formula & symmetry & system & experiment & theory & cell volume per atom [Å^3/atom] \\
\hline
orthorhombic CoMnSi & - & - & volume = 12.34 Å³/atom (diffraction) & MACE-MPA-0 (machine-learned potential) & 12.0 \\
InGaN2 & P3m1 & -1% uniaxial strain along [11-20] & - & GFN1-xTB (tight binding) & 14.9 \\